[DFT (r2SCAN)] Na6Pd2As (sodium palladium arsenide) (P-62m): mean atomic volume = 21.4 Å^3/atom
[DD-r2SCANH with spin-orbit coupling] scheelite-type F4SrZn: calculated E_gap = 11.08 eV
[DFT (r2SCAN)] ZrTaN2 (zirconium tantalum nitride) (P6_3/mmc): width of the transparency window above the lowest plasmon = 0.00 eV, hyperbolic bandwidth = 0.00 eV, CIELAB chroma C*ab = 11, CIELAB lightness = 84, a* (redness/greenness) = -3, CIELAB b* = 10
[r2SCAN+D4] CuAuH2S2 (Cmme) (remark: without LO-TO splitting): highest optical phonon frequency at Γ = 2560 cm⁻¹
[DFT (r2SCAN)] Y2Au2Pb intermetallic (P4_2/mnm): density = 10.82 g/cm3, decomposition energy (negative if stable) = 3 meV per atom, E_coh = 4.45 eV/atom, density of states at the Fermi level = 0.29 per eV per atom
[DFT (r2SCAN)] B2 IrLu: magnetic moment per atom = 0.00 μB/atom
[DFT (r2SCAN)] Sc2MgGa2 intermetallic (P4/mbm): magnetic moment per atom = 0.00 μB/atom
[r2SCAN+rVV10] B3O6Y (C2/c): static relative permittivity = 8.8
[a learned potential, Reuss's bound at 300 K, on a structure that the potential relaxed and DFT didn't] Ni4BeB4 (P-4m2): Reuss bulk modulus at 300 K from a machine-learning interatomic potential = 216.3 GPa
[DFT (r2SCAN)] ZrBeB (zirconium beryllium boride) (P-6m2): heat of formation = -0.63 eV/atom
[DFT-LDA] AlBC2 (R-3m): inverse absorption coefficient α⁻¹ at 30.4 nm from time-dependent density functional theory = 40.7 nm, inverse absorption coefficient α⁻¹ at 58.4 nm from time-dependent density functional theory = 10.3 nm, TDDFT reflectance at 30.4 nm = 0.90 %, TDDFT reflectance at 58.4 nm = 17.7 %
[hybrid DFT (HSE06)] CuAuS (Cmcm): calculated direct gap Eg^dir = 1.22 eV
[r2SCAN+rVV10] LiSrAs (lithium strontium arsenide) (P6_3/mmc): hole effective mass in the heaviest direction = 0.597 m_e, splitting between the top two valence bands at the VBM = 0.01 eV, limited electron density-of-states effective mass = 1.32 m_e
[r2SCAN+rVV10] CuBeF4 (copper beryllium fluoride) (P2_1/c): rigidity modulus = 27 GPa, Young's modulus = 67 GPa
[DFT (r2SCAN)] LiGaTeCl2 (Pmn21): heat of formation = -1.31 eV/atom
[r2SCAN+rVV10] 1T-CNb2S2: hyperbolic bandwidth = 0.83 eV, CIELAB chroma C*ab = 7, CIELAB lightness = 65, a* (redness/greenness) = -3, CIELAB b* = -6, minimum plasma energy over polarizations = 1.13 eV
[hybrid DFT (HSE06)] BeN2Si (P-4m2): calculated direct gap Eg^dir = 4.92 eV
[hybrid DFT (HSE06)] ZnAl3HfN5 (zinc aluminum hafnium nitride) (R3m): calculated direct gap Eg^dir = 0.76 eV
[DFT (r2SCAN)] BaCdTi2O6 (barium cadmium titanium oxide) (Pmc2_1), window: 120 400: dominant Raman peak position (120–400 cm⁻¹ window) = 320 cm⁻¹, dS/dΩ of the strongest Raman line within 120–400 cm⁻¹ = 706.9 10⁻⁹ per cm and steradian, total Raman efficiency S_tot in the 120–400 cm⁻¹ window without LO lines = 3704.3 10⁻⁹ per cm and steradian, integrated intensity of the dominant Raman line in the 120 to 400 cm⁻¹ window normalised to the sum over all lines above 50 cm⁻¹ (LO lines excluded) = 12 %, highest Γ-point phonon frequency without LO–TO splitting = 809 cm⁻¹
[DFT (r2SCAN)] SmInO3 (samarium indium oxide) (P6_3cm): hydrostatic piezoelectric coefficient dh = 0.0 pC/N, lowest eigenvalue of the piezoelectric strain tensor d_3jk (field along polar axis 3) = -0.3 pC/N, largest shear piezoelectric strain constant = 0.6 pC/N, max. thickness-shear k² = 0.0 %
[DFT (r2SCAN)] K3Na2InO4 (P21/c): magnetic moment per atom = 0.00 μB/atom
[DFT (r2SCAN)] C3NZr4 (Pm-3m): density = 6.72 g/cm3, decomposition energy (negative if stable) = -1 meV per atom, E_coh = 7.58 eV/atom, density of states at the Fermi level = 0.19 per eV per atom
[DFT (r2SCAN)] La2RuH4 (I4/mmm): magnetic moment per atom = 0.00 μB/atom
[DFT (r2SCAN)] Zr2CuH (I-4m2): magnetic moment per atom = 0.00 μB/atom
[DFT (r2SCAN)] LiSb2Te (P-3m1): heat of formation = -0.14 eV/atom
[DFT (r2SCAN)] Ge2N4Ti (R-3): density = 4.57 g/cm3, E_coh = 5.10 eV/atom
[DFT (r2SCAN)] Li2C2 (lithium carbide) (Immm): mean atomic volume = 11.7 Å^3/atom [measured: volume = 11.99 Å³/atom (diffraction)]
[hybrid DFT (HSE06)] O2Sb2Se3Sr2 (C2/m): calculated E_gap = 1.11 eV [measured: O2Sb2Se3Sr2 (P21/c): optical gap = 1.72 eV (at an unstated temperature, by diffuse reflectance, on a powder)]
[DFT (r2SCAN)] ZrS (zirconium sulfide) (P4/nmm): magnetic moment per atom = 0.00 μB/atom
[DFT (r2SCAN)] C4N3Tl (P-1): density = 3.21 g/cm3, decomposition energy (negative if stable) = 391 meV per atom, E_coh = 5.48 eV/atom
[DFT (r2SCAN)] SrCaHg6 intermetallic (P-6m2): density = 10.64 g/cm3, decomposition energy (negative if stable) = 7 meV per atom, E_coh = 1.28 eV/atom, density of states at the Fermi level = 0.44 per eV per atom
[DFT (r2SCAN)] Ir5PtBe4 intermetallic (P4/mmm): magnetic moment per atom = 0.00 μB/atom